Crystal; Space group; Functional; Electron-phonon resistivity at 300 K [μΩ cm]; experiment
hafnium titanium nitride HfTi3N4; Pm-3m, cubic; r2SCAN; 20.9; -
zirconium molybdenum germanide ZrMoGe; Cmce, orthorhombic; r2SCAN; 57.1; -
Li-Ca-Ag compound Li2CaAg4; I4/mmm, tetragonal; r2SCAN; 8.1; -
6R-CaSi2; R-3m, rhombohedral; r2SCAN; 26.8; resistivity = 63 μΩ cm (6-layer polytype, single crystal, 295 K)
Li-Pd-Cu compound LiPd2Cu2; Amm2, orthorhombic; r2SCAN; 4.3; -
rubidium rhodium arsenide RbRh2As2; I4/mmm, tetragonal; r2SCAN; 23.9; -
scandium sulfide Sc3S4; Cmmm, orthorhombic; PBEsol; 21.3; -
rhodium palladium cadmium silicide Rh4Pd6CdSi5; Pm, monoclinic; PBEsol; 36.0; -
zirconium nitride ZrN; P63/mmc, hexagonal; PBEsol; 13.9; ZrN (Fm-3m): resistivity = 21.1 μΩ cm (298 K)
hafnium cadmium nitride Hf2CdN; P63/mmc, hexagonal; r2SCAN; 23.5; -
Ti-Os-Zn compound Ti6Os5Zn; P4/mmm, tetragonal; r2SCAN; 12.9; -
Sc3GeSe2; Immm, orthorhombic; r2SCAN; 19.7; -
Ca-Mg compound CaMg; Pm-3m, cubic; r2SCAN; 8.2; -
Ir-Sn-Bi compound Ir3Sn2Bi; P-62m, hexagonal; r2SCAN; 11.6; -
yttrium nickel phosphide YNi4P2; P42/mnm, tetragonal; r2SCAN; 51.4; -
calcium rhenium carbide Ca2ReC2; Pnma, orthorhombic; r2SCAN; 50.0; -